First-principles data

With MEAM (force field), we obtain for Pd4Ni5 (I4/mmm) a volume of 12.8 Å³ per atom.
Calculations on a Mn substitutional on Cu in CsCu<sub>3</sub>O<sub>2</sub> (P-3m1) (1 in 18) with r²SCAN yield a substitution energy of -0.30 eV.
With HSE12, we obtain for the (001) surface of SrY2F8 (C2) (5.1 Å film) an ionization energy of 10.18 eV.
Calculations on the (100) surface of Cd2Hg2ZnS5 (I-4m2) (8.1 Å film) with HSEsol yield an ionization energy of 6.33 eV.
With PBEsol+D4, we obtain for a (001) slab of B1 NpS (8.1 Å film) a density of states within about 0.2 eV of the Fermi level of 3.384 states/eV per atom, a spin polarisation near the Fermi level of 88.55 % and a largest spin moment on one atom of 3.366 μB.
With r²SCAN, we obtain for TiNb<sub>3</sub>Co<sub>4</sub>Si<sub>4</sub> (Pm) a density of 6.276 g/cm³, a mean distance to the nearest neighbour of 2.389 Å, a lattice constant a of 6.664 Å, a lattice constant b of 3.835 Å, a lattice constant c of 7.331 Å and a β of the conventional cell of 107.7 °.
With r²SCAN, we obtain for a neutral vacancy on the Ba sublattice in Ba<sub>2</sub>SnBi<sub>2</sub> (P4/mbm) (30-atom cell) a mean outward shift of the defect site's first shell of neighbours of 0.030 Å and a largest shift of a host atom of 0.156 Å.
With HSE, we obtain for a neutral vacancy on the S sublattice (next to 2 Mo and 1 Ta) in ZrTa<sub>2</sub>MoS<sub>8</sub> (Pmm2) (24-atom cell) (remark: doubtful: the cells may be in different spin or electronic states, so their differences needn't come from the stated change) a net spin moment of the cell of 0.003 μB and a largest spin moment on one atom of 0.130 μB.
With BEEF-vdW, we obtain for a (11-20) slab of Tl<sub>2</sub>MnSnCl<sub>6</sub> (R-3) (11.1 Å film) (remark: not the ground state) an electron affinity of 3.94 eV.
In the lab, Lu2O3 (Ia-3) shows a bulk modulus of 161 GPa (powder, sonic resonance). Calculations on A-type Lu<sub>2</sub>O<sub>3</sub> (P-3m1) with MACE-MPA-0 (machine-learned potential) yield a bulk modulus of 165 GPa.
With r²SCAN, we obtain for a neutral interstitial Cu atom in In<sub>3</sub>AlP<sub>2</sub>As<sub>2</sub> (C2) (32-atom cell) a largest shift of a host atom of 0.120 Å.
With r²SCAN, we obtain for the (010) surface of MnFeGe (Pmmn) (9.4 Å film) a magnetic moment of 2.05 μB per atom.
Calculations on SrCd<sub>6</sub>Zn<sub>3</sub>Ag (P-6m2) with r²SCAN yield a density of 7.532 g/cm³, a mean distance to the nearest neighbour of 2.819 Å, a lattice constant a of 7.786 Å, a lattice constant c of 4.477 Å, a mean distance from Zn to its 8 nearest neighbours of 2.831 Å and a mean distance from Ag to its 8 nearest neighbours of 2.828 Å.
With rev-vdW-DF2, we obtain for a neutral Ga-on-Pt antisite (next to 2 Ga, 8 Pt and 2 Ti) in TiPt6Ga (P4/mmm) (32-atom cell, from the pure elements) (remark: doubtful: it includes the strain energy of another functional's geometry) a formation energy of -0.18 eV.
Calculations on a (100) film of NbPt3 (about 9 Å thick, with Au for the outermost Pt) with rMS-RPBEl yield a density of states within about 0.2 eV of the Fermi level of 0.562 states/eV per atom.
Calculations on a P substitutional on S (site 1 of 3) in Ti<sub>4</sub>PdS<sub>8</sub> (C2/m) (1 in 16) with r2SCAN+SOC yield a density of states within about 0.4 eV of the Fermi level of 0.335 states/eV per atom.